intermetallic NiBi$_2$ in P31m, trigonal | r2SCAN | density of states within about 0.2 eV of the Fermi level 0.399 states/eV per atom
ordered CdSe$_{0.5}$Te$_{0.5}$ in P3m1, trigonal, -3% uniaxial strain along [1-100], other dimensions held | PBEsol | mean distance to the nearest neighbour 2.648 Å | shortest distance from Te to its first shell of neighbours 2.739 Å | longest distance from Te to its first shell of neighbours 2.780 Å
Cd2Zn2S3Se in P3m1 | PBE | formation energy -0.67 eV per atom
tin copper oxide (SnCuO$_2$) in P4mm, tetragonal | LDA (remark: doubtful: it relaxed to a cell whose proportions differ from the given one's by over 8%) | density of states at the Fermi level 0.489 states/eV per atom | mean Fermi velocity 3.327 10⁵ m/s
ordered Hf$_{0.5}$Zr$_{0.5}$PBr, two-dimensional (2D) nanosheet | PET-MAD-S 1.6 (machine-learned potential) | formation energy -1.08 eV per atom
lutetium niobium oxide (LuNbO$_4$) in P$\bar{4}$m2, tetragonal, at 20 GPa | PBEsol | volume 10.0 Å³ per atom
gallium aluminum nitride (GaAl$_2$N$_3$) in Cm, monoclinic, Cm order with 44% unlike pairs | LAK | computed band gap 4.12 eV; vs observed: GaAl2N3 (alloy, P63mc): band gap 4.87 eV (film, optical transmittance and reflectance)
fluorite CdF$_2$, +2% biaxial strain in the (111) plane, other dimensions held | LDA | computed band gap 2.48 eV; vs observed: unstrained CdF2 (Fm-3m): band gap 7.8 eV (an indirect gap, at an unstated temperature)
HfPd in Pm-3m | SCAN | volume 17.6 Å³ per atom
α-CsCl in Pm$\bar{3}$m, cubic | PET-MAD-S 1.6 (machine-learned potential) | energy relative to the rocksalt structure -10.36 meV/atom
Ge in Ia-3, -2% biaxial strain in the (111) plane | r2SCAN | density of states within about 0.2 eV of the Fermi level 0.155 states/eV per atom
tungsten molybdenum chromium nitride (W$_2$MoCrN$_4$) in P3m1, trigonal | revTPSS (remark: doubtful) | density of states within about 0.2 eV of the Fermi level 0.451 states/eV per atom
BeAl2O4 in Pnma | HSE06@PBE | computed band gap 7.94 eV; vs observed: band gap 9.0 eV (chrysoberyl, single crystal)
ZrCo$_6$Ge$_3$Si$_3$ in P$\bar{6}$m2, hexagonal, +1.6% uniaxial strain along [1-100] | MACE-MPA-0 (machine-learned potential) | energy relative to the unstrained cell 2.427 meV/atom | uniaxial stress, positive in tension 3.791 GPa
cadmium nickel iron oxide (CdNiFe$_4$O$_8$) in R3m, rhombohedral | r2SCAN | computed gap between filled and empty bands at the mesh's k-points, which can be wider than the band gap (0 if under 0.1 eV) 0.93 eV
barium silicide (Ba$_2$Si) in Fm$\bar{3}$m, cubic, +1.5% biaxial strain in the (001) plane, other dimensions held | PBE (remark: doubtful: the gap is so narrow that the bands may be crossed or inverted) | computed smallest direct gap 0.066 eV
InSbSe2Te in R3m, +2% biaxial strain in the (0001) plane | MACE-MPA-0+D3(BJ) (machine-learned potential) | lowest optical phonon at the zone centre (negative if imaginary) 40.89 cm⁻¹
ordered Hf$_{0.75}$Ti$_{0.25}$Se$_2$ in C2/m, monoclinic | LDA | mean distance from the Ti site to its 6 nearest neighbours 2.529 Å
ordered NaGaSe$_{1.5}$Te$_{0.5}$ in P3m1, trigonal | LDA | volume 27.0 Å³ per atom
tin zinc sulfide (SnZnS$_2$) in R3m, rhombohedral, -1.2% biaxial strain in the (0001) plane | LDA | volume 22.5 Å³ per atom
Pb$_2$GeSe$_3$ in P$\bar{3}$m1, trigonal | PET-OMAD-S (machine-learned potential) | shear modulus (Hill average) 25.28 GPa | Young's modulus (Hill average) 65.28 GPa | elastic constant C11 83.88 GPa | elastic constant C12 25.61 GPa | elastic constant C13 44.25 GPa | elastic constant C33 73.28 GPa
ordered Ga$_{0.2}$Al$_{0.8}$Sb in Cm, monoclinic | LDA | hole mass (harmonic mean over directions) 0.123 m_e
ordered ScGa$_{0.5}$Al$_{0.5}$O$_3$ in P$\bar{6}$m2, hexagonal | PBEsol | lowest optical phonon at the zone centre (negative if imaginary) 125.4 cm⁻¹
Na4AgCl5 in Immm, -0.5% uniaxial strain along [010] | PET-OMat-S (machine-learned potential) | energy relative to the unstrained cell 0.069 meV/atom | uniaxial stress, positive in tension -0.199 GPa